Formula & Symmetry & experimental value & Theory & Mean atomic volume [Å³ per atom] \\
\hline
PdGeS$_3$ & Pnnm & - & rev-vdW-DF2 & 22.5 \\
Cr$_2$GeC MAX phase & P6$_3$/mmc & - & r2SCAN & 11.9 \\
La$_3$Co$_2$Pd$_{18}$Si$_6$ & Immm & - & r2SCAN & 16.1 \\
CdZn$_2$TeSe$_2$ & Cmc2$_1$ & - & r²SCAN+rVV10 & 26.0 \\
Ru$_3$O$_8$ & R3 & - & r2SCAN & 10.8 \\
YRhOsS$_5$ & P$\bar{1}$ & - & r²SCAN+rVV10 & 17.0 \\
R-Nb$_2$O$_5$ & C2/m & volume 14.64 Å³/atom (diffraction) & r2SCAN & 14.0 \\
NiFe$_2$O$_4$ & C2/m & - & r²SCAN+U & 10.4 \\